Calculated properties

Calculations on Ta2FeAl3 (space group P63/mmc) with DFT-r2SCAN yield a log moment slope with log volume of 1.38 and a hydrostatic bulk modulus of 172 GPa. Calculations on tetragonal MgNiRh2B (space group P4/mmm) with DFT-r2SCAN yield a log moment slope with log volume of 0.71 and a hydrostatic bulk modulus of 182 GPa. Calculations on hexagonal manganese monogermanide (space group P6/mmm) with DFT-r2SCAN yield a log moment slope with log volume of 0.84 and a hydrostatic bulk modulus of 131 GPa. Experimentally, MnGe (cubic B20, P213) has a bulk modulus of 106 GPa (powder, neutron diffraction under pressure). Calculations on cubic TiCoNiSi (space group F-43m) with DFT-r2SCAN yield a log moment slope with log volume of 1.42 and a hydrostatic bulk modulus of 202 GPa. With DFT-r2SCAN, we obtain for rhombohedral Ti6GaN (space group R-3) a log moment slope with log volume of 4.28 and a hydrostatic bulk modulus of 137 GPa. With DFT-r2SCAN, we obtain for orthorhombic Y4CoSn8 (space group Pmm2) a log moment slope with log volume of 6.47 and a hydrostatic bulk modulus of 64.5 GPa. Calculations on orthorhombic TiFeGe (space group Pnma) with DFT-r2SCAN yield a log moment slope with log volume of 1.61 and a hydrostatic bulk modulus of 141 GPa. With r2SCAN+rVV10, we obtain for monoclinic Cs2N2F (space group C2/m) a log moment slope with log volume of 4.02 and a hydrostatic bulk modulus of 21.0 GPa.